Simulation summary

MnCuGa in P-62m, Al substituting for Ga, 1 in 9; r²SCAN; DOS near EF (about ±0.4 eV) 0.437 states/eV per atom; spin polarization P close to the Fermi level -37.53 %; total magnetic moment per cell 31.31 Bohr magnetons; maximum site-projected spin moment 3.561 Bohr magnetons
Ni2TaTe3 in P2_1/m, free-standing 2D crystal, 1-layer slab; HSE06+D3(BJ); theoretical bandgap energy 0.0 eV
BeP2 in C2/c, point defect Pb_P (site 1 of 5), 1/16 substitution; MACE-MPA-0 (machine-learned potential); ΔE_sub 2.3 eV
heterogenite-3R (HCoO2), (10-10) slab, slab thickness = 5.8 Å; HSE; theoretical bandgap energy 0.0 eV
GaIn5P4Sb2 in Cm, point defect Al_In (site 2 of 5), 1/15 substitution; MS-PBEl (remark: doubtful: it includes the strain energy of another functional's geometry); ΔE_sub -0.6 eV
ReMoS3Se in Cm, free-standing 2D crystal, 3 ML; optB86b-vdW (remark: doubtful); work function φ 4.3 eV
IrBaCsH6 in F-43m; WC (remark: doubtful); electron band mass 1.25 m0
ZrHfSi2C4 in P3m1; SCAN+rVV10; absorption edge at α = 10 μm⁻¹ 1.226 eV; reflectance at 589 nm 27.69 %; real part of the complex refractive index at 589 nm 2.832; imaginary refractive index (589 nm) 0.991; real part of the complex refractive index at 193 nm 2.682; imaginary refractive index (193 nm) 2.052
AlInBeSe4 in I-4, point defect V_Be⁰, vs. pure elements, 56 atoms/cell; TM (remark: doubtful: it includes the strain energy of another functional's geometry); E_form 2.9 eV
NiPtCo2 (100) in I4/mmm, slab thickness = 5.4 Å; r2SCAN+rVV10; magnetic moment per atom 1.3 μB per atom
Sn2V (0001) in P6_222, slab thickness = 7.3 Å; HSE12 (remark: doubtful: it includes the strain energy of another functional's geometry); surface energy σ 0.4 J/m^2
Bi2Sc3ZrLa4Sb2 in C2; r²SCAN; enthalpy of formation -0.9 eV/atom
Sn7Si9 in Pmm2, In substituting for Sn (site 6 of 7), 1 in 14; GGA-PBEsol; theoretical E_LUMO − E_HOMO 0.000 eV
Nb3TeCl7 in P-3m1, free-standing 2D crystal, 2 ML; HISS; theoretical bandgap energy 2.0 eV
ZnAs2 in P4_32_12; GGA-PBEsol; average volume per atom 23 Å³ per atom; vs observed: ZnAs2 (P21/c): volume 23.29 Å³/atom (diffraction)
Sr2In3Bi2 in C2/m; HSE12+SOC; theoretical bandgap energy 0.0 eV
CaPtZnAl2 in I4mm, (100) surface, 8.2 Å film; DFT-LDA (remark: doubtful: it includes the strain energy of another functional's geometry); surface energy σ 1.4 J/m^2
Ni6Pt6Ti3Hf in Fmm2; MACE-MPA-0 (machine-learned potential); average volume per atom 14 Å³ per atom
PdAl2 in Fm-3m, (110) surface, 10.4 Å film; r²SCAN; average distance from each atom to its closest neighbor 2.518 Å; film thickness (nucleus to nucleus) 8.288 Å; shortest interatomic distance 2.491 Å
HfZr3Sb2As2 in P3m1, Ge substituting for As (next to 6 Zr), 1 in 8; PET-OMAD-S (machine-learned potential); ΔE_sub 0.6 eV
RuRh5Pd2 in I4/mmm; r2SCAN+D3(BJ)+SOC; DOS near EF (about ±0.4 eV) 1.259 states/eV per atom
SnInTi4C2 in P-6m2, point defect Zn_In, 1/4 substitution; GGA-PBEsol; DOS near EF (about ±0.4 eV) 0.411 states/eV per atom
MnNbAs in P-62m; HSE (remark: not the ground state); magnetic moment per atom 1.2 μB per atom
Ta4Mo3Ir in Pmmm; HISS; DOS near EF (about ±0.4 eV) 0.409 states/eV per atom